DFT results

formula  space group  system  theory  atomic volume [Å3/atom]  measured
zinc-blende SiGe  F-43m  +2% uniaxial strain along [001]  PET-OMat-S (machine-learned potential)  22  -
ZnSnP14  Pnma  -3% uniaxial strain along [010]  WC  19  -
strontium calcium nitride (SrCa2N2)  P-3m1  -  HSEsol  18  -
D03 Fe3Ga  Fm-3m  -  GGA-PBEsol  11  Fe3Ga (Pm-3m): volume 12.67 Å³/atom (diffraction)
indium sodium titanium oxide (In3Na2TiO6)  C2/m  -  r²SCAN  15  -
Si5Se6  C2/m  -  r²SCAN  21  -
Bi2Sb4SeTe8  Cm  +3.6% biaxial strain in the (001) plane  rev-vdW-DF2  34  -
PdPt5  C2/m  at 2.5 GPa  EAM (force field)  15  -
Zn5Te2SSe2  P1  P1 order with 61% unlike pairs  r²SCAN  24  -
PdCs2TeO6  P-3m1  -  r2SCAN-L  19  -
Be4MgSSe4  R3m  under biaxial strain of +2% in the (10-10) plane  GGA-PBEsol  18  -
Ta-In-Bi compound Ta6InBi  Pm-3  -  r²SCAN  19  -